DFT results

We ran PET-OMAD-S (machine-learned potential) on Al₂GaIn₃P₆ (Pmm2, No. 25) and found that its volume is 23 Å³ per atom. We ran PBEsol on FeMnCo₂Sc₂Ge₄ (C222, No. 21) (remark: not the ground state) and found that its volume is 15 Å³ per atom. When ordered In₀.₅Ga₀.₅Se (Pmn2₁, No. 31) is calculated with LDA, the volume is 23 Å³ per atom. When MoCs₂O₂S₂ (C2/c, No. 15) is calculated with r2SCAN+D3(BJ), the volume is 28 Å³ per atom. When RuMoW (P4/nmm, No. 129) is calculated with HSE06, the volume is 15 Å³ per atom. When Al₄YCd (Immm, No. 71) is calculated with SG4, the volume is 19 Å³ per atom. We ran r2SCAN+D3(BJ) on CClF₃ (Cmc2₁, No. 36) (at 8 gigapascals) and found that its volume is 12 Å³ per atom. When Au3Cd (Pm-3m) is calculated with r2SCAN, the volume is 18 Å³ per atom. Experimentally, Au3Cd (P4/mmm) has a volume of 17.46 Å³/atom (diffraction). When AlTa (Cmcm, No. 63) is calculated with r2SCAN, the volume is 17 Å³ per atom. We ran vdW-DF3-opt1 on GaCaBa₂O (P4/mmm, No. 123) and found that its volume is 28 Å³ per atom. We ran HSE06 on Mg4S2SeTe (I-42m) and found that its volume is 26 Å³ per atom. When CuAg₂SbSe₄ (I-4, No. 82) is calculated with LDA, the volume is 25 Å³ per atom. When Be₄SO₃ (P-43m, No. 215) is calculated with PBEsol, the volume is 9 Å³ per atom. We ran OFR2 on MgZrPdGa (F-43m) and found that its volume is 17 Å³ per atom. We ran PBEsol on ordered Zr₂Sn₀.₂₅Ge₀.₇₅ (I4mm, No. 107) and found that its volume is 20 Å³ per atom. When Al₂Mo₃V₃C₄ (P-3m1, No. 164) is calculated with HISS, the volume is 11 Å³ per atom. When Pb2TiSiO6 (P4/mmm) is calculated with PBEsol, the volume is 11 Å³ per atom. When Au₂TlNaTe₂ (P-3m1, No. 164) is calculated with TM, the volume is 27 Å³ per atom. When Ta₂C (P-31m, No. 162) is calculated with PBEsol, the volume is 14 Å³ per atom. Measurements on Ta2C (P-3m1) find a volume of 13.77 Å³/atom (293 K, diffraction). When InGa3P3Sb (R3m) is calculated with r2SCAN, the volume is 24 Å³ per atom. We ran LDA on Li₃N (Pm-3m, No. 221) and found that its volume is 14 Å³ per atom. As measured, Li3N (P6/mmm) has a volume of 11.36 Å³/atom (diffraction). When RhPtB₂ (I-4m2, No. 119) is calculated with PET-MAD-S 1.6 (machine-learned potential), the volume is 13 Å³ per atom. When wurtzite BeO (P6₃mc, No. 186) (uniaxial strain ∥ [11-20]: +2%) is calculated with MACE-MPA-0 (machine-learned potential), the volume is 7 Å³ per atom. In the lab, unstrained BeO (P63mc) shows a volume of 6.90 Å³/atom (diffraction). We ran PBEsol on RuLaBa₂O₆ (R-3, No. 148) (ε_biax = -1.5% in the (0001) plane) (remark: not the ground state) and found that its volume is 15 Å³ per atom. As measured, unstrained RuLaBa2O6 (P-1) has a volume of 15.59 Å³/atom (diffraction).